We ran HSE06@PBE on MgO (magnesium oxide) (space group #225) ((111) in-plane biaxial strain of +3%, no out-of-plane cell relaxation) and found that its calculated min. direct gap is 5.769 eV. When unstrained MgO (rock salt, Fm-3m) is measured, the band gap is 7.83 eV.